silicon monoselenide (Cmc21, no. 36); r2SCAN+rVV10; calculated band gap: 0.61 eV
BiInTe (Pnma, no. 62); r2SCANh; calculated band gap: 1.29 eV
SrCu3Se3 (R-3, no. 148); HSE; calculated band gap: 0.00 eV
CaF2-type nickel disilicide; r²SCAN; calculated band gap: 0.00 eV
podlesnoite (BaCa2(CO3)2F2); HSE; calculated band gap: 6.85 eV
LaSbS3 (P21/c, no. 14); HSE; calculated band gap: 2.26 eV
Ba3(CO3)Cl4 (Pnma, no. 62); r²SCAN; calculated band gap: 5.40 eV
YZnPO (R-3m, no. 166); DD-r2SCANH with spin-orbit coupling; calculated band gap: 2.22 eV
Pb2IClF2 (P4mm); HSE; calculated band gap: 3.37 eV
delafossite CuNbN2; r2SCANh; calculated band gap: 1.08 eV [experimental value: optical gap = 1.3 eV (optical absorption onset)]
CdSc8S4 (I4/m, no. 87); r²SCAN; calculated band gap: 0.00 eV
Cu2HgSiSeS3 (Cm); HSE; calculated band gap: 1.39 eV
strontium hexagallate (P63mc, no. 186); HSE; calculated band gap: 4.02 eV
ordered CdSiAs0.5P1.5 (C2, no. 5); DD-r2SCANH with spin-orbit coupling; calculated band gap: 1.98 eV
brownmillerite Sr2In2O5 (Ima2); HSEsol; calculated band gap: 2.32 eV
ordered Rb0.5Na0.5TaO3 (P4/mmm, no. 123); DD-RSH-CAM with spin-orbit coupling; calculated band gap: 4.51 eV
SnGe2Si (I-42d); HSE; calculated band gap: 0.97 eV
ZnGaAsS (R3m); r2SCAN+rVV10; calculated band gap: 1.51 eV
Ba4Nb2O9 (P-6, no. 174); HSE; calculated band gap: 5.01 eV
GdBi3Fe4O12 (Pm); HSE; calculated band gap: 3.02 eV
ZnInAsS (R3m, no. 160); HSE; calculated band gap: 0.90 eV
lanthanum fluoride selenide (P63/mmc, no. 194); r²SCAN; calculated band gap: 2.14 eV [experimental value: band gap = 2.81 eV (powder, diffuse reflectance)]
KLiSe (P4/nmm, no. 129); HSE; calculated band gap: 3.54 eV
D019 Co3Pt; r²SCAN; calculated band gap: 0.00 eV
GaS2 (P-1, no. 2); HSE; calculated band gap: 2.16 eV
LiScSeS (R3m, no. 160); r²SCAN; calculated band gap: 1.81 eV
InSnBi (Pnma, no. 62); GGA-PBEsol; calculated band gap: 0.00 eV
BaGeTeO6 (P-6c2, no. 188); HSE; calculated band gap: 5.00 eV
SrBi2O4 (C2/m, no. 12); an optimally tuned hybrid with spin-orbit coupling; calculated band gap: 4.07 eV
Hg3HfTe2Cl6 (P21/c); r2SCAN+rVV10; calculated band gap: 3.17 eV
TlCu2Se3 (Cc, no. 9); HSE; calculated band gap: 0.00 eV
herzenbergite (tin monosulfide); HSE; calculated band gap: 1.11 eV [experimental value: band gap = 1.1 eV (herzenbergite, indirect)]